DFT results

Ba2InSbO6 in P4/mmm
functional: PBEsol
remark: without LO-TO splitting
maximum zone-center phonon frequency (no LO-TO splitting): 678 cm^-1

w-BN in P6_3mc, (0001) biaxial strain, ε_∥ = +2.4%, ε_⊥ = 0
functional: revPBE+D3
remark: without LO-TO splitting
maximum zone-center phonon frequency (no LO-TO splitting): 1091 cm^-1
experimental value: unstrained BN (hexagonal, AA' stacking, P63/mmc): highest zone-centre phonon = 1367 cm⁻¹ (infrared spectroscopy)